DFT results

PBE+U gives orthorhombic chromium vanadate (under uniaxial strain of -1.5% in the [001] direction) a largest spin moment on one atom of 2.817 μB. Experiment gives unstrained CrVO4 (Cmcm) an ordered moment of 2.1 μB (powder, for Cr, 4.2 K, low-resolution neutron diffraction).
PBEsol+U gives Co7MgO8 [P3m1, no. 156] (under uniaxial strain of +1.5% in the [0001] direction) (remark: not the ground state) a largest spin moment on one atom of 2.745 μB.
HSE gives a 2D sheet of V2Cl3Br3 (at the lattice parameters of Ti2Cl3Br3) a largest spin moment on one atom of 1.766 μB.
r²SCAN gives V2ZnLi2O7 [P-42_1m, no. 113] a largest spin moment on one atom of 0.000 μB.